According to SCAN, V3CN2 (Immm) has a density of electronic states g(E) within roughly 0.2 eV on either side of the Fermi level of 0.702 states/eV per atom.

According to HSE06, VMoN (Imma) has a density of electronic states g(E) within roughly 0.2 eV on either side of the Fermi level of 0.293 states/eV per atom.

According to GGA-PBEsol, CoAu (P4/nmm) has a density of electronic states g(E) within roughly 0.2 eV on either side of the Fermi level of 0.802 states/eV per atom, an average Fermi velocity of 3.398 10⁵ m/s, a spin polarization around the Fermi energy of -62.79 % and a maximum local spin moment of 1.712 Bohr magnetons.

At the SCAN+rVV10 level, D019 Fe₃Sn (P6₃/mmc) (+2.4% equibiaxial strain in (0001)) shows a density of electronic states g(E) within roughly 0.2 eV on either side of the Fermi level of 0.628 states/eV per atom, a spin polarization around the Fermi energy of -36.06 %, a maximum local spin moment of 2.709 Bohr magnetons, an energy difference ΔE with respect to the unstrained lattice of 14.42 meV atom⁻¹ and an average in-plane normal stress (+ tensile, − compressive) of 5.221 GPa. As measured, unstrained Fe3Sn (P63/mmc) has an ordered moment of 2.27 μB (single crystal, for Fe, 2 K, SQUID saturation magnetisation per Fe).